Simulation summary

Within HSE06@PBE, a neutral Se vacancy (site 1 of 4) in Zn5SSe4 (Cm) (30-atom cell) is found to have a calculated largest spacing between adjacent energy levels near the Fermi level of 2.001 eV and a calculated electronic gap between occupied and empty levels of 2.001 eV. Measurements on ZnS0.2Se0.8 (P63mc) find a band gap of 2.84 eV (nanostructure, UV-vis absorption edge).
The (100) surface of Ag$_{2}$NiSn intermetallic (P4/nmm) (t$_{film}$ = 6.3 Å) was studied in DFT (LDA) (remark: doubtful: it includes the strain energy of another functional's geometry), where its surface energy per unit area equals 1.3 J/m².
L10 PdAu was studied in EAM (force field), where its volume equals 16 Å³/atom.
Within DFT-PBEsol, Ti$_{3}$CoAl$_{4}$ intermetallic (P3m1) is found to have a lattice parameter a of 2.857 Å and a lattice parameter c of 17.27 Å.
Within TPSS, W$_{3}$PdGe$_{2}$Si$_{3}$ (Fmm2) is found to have a calculated bandgap energy of 0.0 eV.
Within SevenNet-0 (machine-learned potential), PdCoNi$_{5}$AgIn$_{4}$ (Pmm2) is found to have a volume of 17 Å³/atom.
Within DFT-PBE, chalcopyrite copper gallium diselenide is found to have a calculated electronic gap between occupied and empty levels of 0.082 eV.
A neutral Sn-on-Ge antisite defect (site 2 of 4) in ordered Sn$_{0.2}$Ge$_{0.8}$Te (Cm) (30-atom supercell) was studied in PBE0@PBE, where its calculated largest spacing between adjacent energy levels near the Fermi level equals 0.941 eV and its calculated electronic gap between occupied and empty levels equals 0.941 eV.